Computed values

* Rb₂Hf₂O₅ (P4/mmm), Ba-on-Rb substitution (20-fold site), on 1 of 8 sublattice sites: PBE (remark: doubtful) net spin moment of the cell 0.184 μB, largest spin moment on one atom 0.008 μB
* cesium triiodide (CsI₃) (Pnma), S-on-I substitution (4-fold site), on 1 of 24 sublattice sites: PBEsol net spin moment of the cell 0.999 μB, largest spin moment on one atom 0.205 μB
* I-copper tungsten sulfide, two-dimensional crystal, 2L: PET-OMAD-S+D3(BJ) (machine-learned potential) cleavage energy 0.61 J/m²
* TaNb₃P₃N (Pm): revTPSS density of states within about 0.4 eV of the Fermi level 0.244 states/eV per atom
* GeHf₃O₈ (P4̄m2), neutral Ge-on-Hf antisite defect (site 1 of 2), 24-atom simulation cell, with respect to the elemental phases: PBEsol (remark: doubtful) defect formation energy 4.95 eV
* cesium dihydrogen phosphate (CsH₂PO₄) (P2₁/m), neutral Cs vacancy, supercell of 32 atoms: r2SCAN net spin moment of the cell 1 μB
* YCd₂Si₂ (P3̄m1): PBEsol density of states within about 0.4 eV of the Fermi level 0.361 states/eV per atom
* rutile tin dioxide(100) (P4₂/mnm), film thickness 9.5 Å: HSE06@PBE ionization potential 9.40 eV [observed: SnO2 (rutile, P42/mnm): ionisation energy 8.5 eV]
* SnGe3Si2N8 (Pm), neutral N vacancy (site 8 of 8), 28-atom cell: r2SCAN+D3(BJ)-ATM (remark: doubtful) calculated widest gap near the Fermi level 0.980 eV
* PdNiGe₂(100) (Pmn2₁), film thickness 3.6 Å: PBE mean distance to the nearest neighbour 2.477 Å, distance between the film's outermost nuclei 2.707 Å, shortest distance between two atoms 2.477 Å
* marcasite-type FeSe2 (Pnnm), (010) surface, 11.6 Å film: PBEsol (remark: doubtful) electron affinity 4.85 eV
* calcium fluoride (CaF₂) (Fm3̄m), (111) surface, film thickness 9.4 Å: HSE06@PBE ionization potential 9.84 eV [observed: CaF2 (Fm-3m): ionisation energy 11.96 eV (printed as work function, Fermi energy plus half the gap)]
* GeTiO₄ (Pmmm): MACE-MPA-0 (machine-learned potential) energy of formation -2.47 eV per atom
* BaSrCuO₂Br(112̄0) (R3m), film thickness 8.2 Å: LDA mean distance to the nearest neighbour 2.175 Å, distance between the film's outermost nuclei 6.375 Å, shortest distance between two atoms 1.759 Å
* AgAl(112̄0) (R3̄m), film thickness 4.4 Å: PBE work function 4.46 eV
* HfTi4VN6 (P3m1): rSCAN density of states within about 0.4 eV of the Fermi level 0.479 states/eV per atom